Ag4Cu5O10 (C2/m); r2SCAN+DMFT at 600 K, paramagnetic; max. local √⟨m_z²⟩ (DMFT): 1.01 μ_B; largest screened local moment along one axis from paramagnetic DMFT: 0.49 μ_B; charge gap of the paramagnetic DMFT solution: 0.0 eV
Mg3V4(PO4)6 (P-1); r2SCAN+DMFT at 600 K, paramagnetic; max. local √⟨m_z²⟩ (DMFT): 2.14 μ_B; largest screened local moment along one axis from paramagnetic DMFT: 2.00 μ_B; PM-phase electronic gap within DMFT: 1.9 eV
CoSb2S2O4F12 (P-1); PBEsol+DMFT at 600 K, paramagnetic; max. local √⟨m_z²⟩ (DMFT): 2.93 μ_B; largest screened local moment along one axis from paramagnetic DMFT: 2.91 μ_B; PM-phase electronic gap within DMFT: 3.2 eV
alpha-copper arsenate (P21/c); r2SCAN+DMFT at 600 K, paramagnetic; max. local √⟨m_z²⟩ (DMFT): 0.95 μ_B; largest screened local moment along one axis from paramagnetic DMFT: 0.89 μ_B
Ni2Mo3O8 (P63mc); r2SCAN+DMFT at 600 K, paramagnetic; max. local √⟨m_z²⟩ (DMFT): 1.94 μ_B; largest screened local moment along one axis from paramagnetic DMFT: 1.91 μ_B; PM-phase electronic gap within DMFT: 1.7 eV [measured: band gap = 1.7 eV (polar hexagonal A2Mo3O8 (kamiokite type), single crystal, optical transmittance)]
Na2CaMn3Si6O18 (P1); PBEsol+DMFT at 600 K, paramagnetic; max. local √⟨m_z²⟩ (DMFT): 4.85 μ_B; largest screened local moment along one axis from paramagnetic DMFT: 4.84 μ_B; PM-phase electronic gap within DMFT: 2.3 eV
CrO(PO4) (P4/n); PBEsol+DMFT at 600 K, paramagnetic; max. local √⟨m_z²⟩ (DMFT): 1.81 μ_B; largest screened local moment along one axis from paramagnetic DMFT: 1.00 μ_B; PM-phase electronic gap within DMFT: 1.4 eV
GaVO2 (R-3m); r2SCAN+DMFT at 600 K, paramagnetic; max. local √⟨m_z²⟩ (DMFT): 2.00 μ_B; largest screened local moment along one axis from paramagnetic DMFT: 1.47 μ_B; charge gap of the paramagnetic DMFT solution: 0.0 eV
η-manganese(II) nitride; PBEsol+DMFT at 600 K, paramagnetic; max. local √⟨m_z²⟩ (DMFT): 4.29 μ_B; largest screened local moment along one axis from paramagnetic DMFT: 4.20 μ_B; charge gap of the paramagnetic DMFT solution: 0.0 eV
NaSrNbVO6 (P21); PBEsol+DMFT at 600 K, paramagnetic; max. local √⟨m_z²⟩ (DMFT): 1.56 μ_B; largest screened local moment along one axis from paramagnetic DMFT: 0.94 μ_B; charge gap of the paramagnetic DMFT solution: 0.3 eV
cubic spinel cobalt ferrite; PBEsol+DMFT at 600 K, paramagnetic; max. local √⟨m_z²⟩ (DMFT): 4.76 μ_B; largest screened local moment along one axis from paramagnetic DMFT: 4.74 μ_B; PM-phase electronic gap within DMFT: 4.1 eV
Na2Mn(SeO4)2·2H2O (P21/c); PBEsol+DMFT at 600 K, paramagnetic; max. local √⟨m_z²⟩ (DMFT): 4.87 μ_B; largest screened local moment along one axis from paramagnetic DMFT: 4.86 μ_B; PM-phase electronic gap within DMFT: 3.7 eV
ZnNiRuO4 (P4122); PBEsol+DMFT at 600 K, paramagnetic; max. local √⟨m_z²⟩ (DMFT): 2.01 μ_B; largest screened local moment along one axis from paramagnetic DMFT: 1.84 μ_B; PM-phase electronic gap within DMFT: 0.0 eV
copper metasilicate (Cmc21); PBEsol+DMFT at 600 K, paramagnetic; max. local √⟨m_z²⟩ (DMFT): 0.94 μ_B; largest screened local moment along one axis from paramagnetic DMFT: 0.87 μ_B
Fe4Rh3Pd (P4/mmm); r2SCAN+DMFT at 600 K with a fixed double counting, paramagnetic; max. local √⟨m_z²⟩ (DMFT): 2.96 μ_B; largest screened local moment along one axis from paramagnetic DMFT: 2.80 μ_B
MgTi3O6 (R3); r2SCAN+DMFT at 600 K, paramagnetic; max. local √⟨m_z²⟩ (DMFT): 1.33 μ_B; largest screened local moment along one axis from paramagnetic DMFT: 0.55 μ_B; charge gap of the paramagnetic DMFT solution: 0.0 eV
Ca3ZnCoO6 (Cmcm); PBEsol+DMFT at 600 K, paramagnetic; max. local √⟨m_z²⟩ (DMFT): 2.99 μ_B; largest screened local moment along one axis from paramagnetic DMFT: 2.80 μ_B; PM-phase electronic gap within DMFT: 0.0 eV
Li4Ni3Pd3Nb2O16 (Cm); r2SCAN+DMFT at 600 K, paramagnetic; max. local √⟨m_z²⟩ (DMFT): 1.90 μ_B; largest screened local moment along one axis from paramagnetic DMFT: 1.86 μ_B; PM-phase electronic gap within DMFT: 1.6 eV
TaMo2O6 (P42nm); r2SCAN+DMFT at 600 K, paramagnetic; max. local √⟨m_z²⟩ (DMFT): 2.87 μ_B; largest screened local moment along one axis from paramagnetic DMFT: 2.67 μ_B
LiMnPO4 (Pnma); PBEsol+DMFT at 600 K, paramagnetic; max. local √⟨m_z²⟩ (DMFT): 4.89 μ_B; largest screened local moment along one axis from paramagnetic DMFT: 4.87 μ_B; PM-phase electronic gap within DMFT: 5.7 eV
Co3MoN4 (P-43m), double counting: fixed, bands: r2scan, kelvin: 600; r2SCAN+DMFT at 600 K with a fixed double counting, paramagnetic; max. local √⟨m_z²⟩ (DMFT): 1.70 μ_B
V2SiO4 (Imma); PBEsol+DMFT at 600 K, paramagnetic; max. local √⟨m_z²⟩ (DMFT): 3.00 μ_B; largest screened local moment along one axis from paramagnetic DMFT: 2.92 μ_B; PM-phase electronic gap within DMFT: 2.6 eV
Be2V(PO4)2 (P21/c); r2SCAN+DMFT at 600 K, paramagnetic; max. local √⟨m_z²⟩ (DMFT): 3.01 μ_B; largest screened local moment along one axis from paramagnetic DMFT: 3.00 μ_B; PM-phase electronic gap within DMFT: 3.9 eV
NiTaN2 (C2/m); PBEsol+DMFT at 600 K, paramagnetic; max. local √⟨m_z²⟩ (DMFT): 1.15 μ_B; largest screened local moment along one axis from paramagnetic DMFT: 0.93 μ_B; charge gap of the paramagnetic DMFT solution: 0.0 eV
Li2MgFeO4 (P2/c); PBEsol+DMFT at 600 K, paramagnetic; max. local √⟨m_z²⟩ (DMFT): 3.96 μ_B; largest screened local moment along one axis from paramagnetic DMFT: 3.84 μ_B; PM-phase electronic gap within DMFT: 0.9 eV
stannite-type copper cobalt germanium sulfide; PBEsol+DMFT at 600 K, paramagnetic; max. local √⟨m_z²⟩ (DMFT): 2.85 μ_B; largest screened local moment along one axis from paramagnetic DMFT: 2.80 μ_B; PM-phase electronic gap within DMFT: 1.2 eV
VSiO3 (C2/c); r2SCAN+DMFT at 600 K, paramagnetic; max. local √⟨m_z²⟩ (DMFT): 3.01 μ_B; largest screened local moment along one axis from paramagnetic DMFT: 2.95 μ_B; PM-phase electronic gap within DMFT: 3.3 eV
bixbyite-type iron(III) oxide; PBEsol+DMFT at 600 K, paramagnetic; max. local √⟨m_z²⟩ (DMFT): 4.75 μ_B; largest screened local moment along one axis from paramagnetic DMFT: 4.72 μ_B; PM-phase electronic gap within DMFT: 4.0 eV [measured: band gap = 1.9 eV (β)]
NaNi4O8 (Cmcm); r2SCAN+DMFT at 600 K, paramagnetic; max. local √⟨m_z²⟩ (DMFT): 1.30 μ_B; largest screened local moment along one axis from paramagnetic DMFT: 0.89 μ_B
lutetium nickelate (P21/c); PBEsol+DMFT at 600 K, paramagnetic; max. local √⟨m_z²⟩ (DMFT): 1.77 μ_B; largest screened local moment along one axis from paramagnetic DMFT: 1.63 μ_B; PM-phase electronic gap within DMFT: 1.1 eV
Cu6ZnO8 (Fm-3m); r2SCAN+DMFT at 600 K, paramagnetic; max. local √⟨m_z²⟩ (DMFT): 0.86 μ_B
Sr2RuNbO6 (P-62c); r2SCAN+DMFT at 600 K, paramagnetic; max. local √⟨m_z²⟩ (DMFT): 1.25 μ_B; largest screened local moment along one axis from paramagnetic DMFT: 0.00 μ_B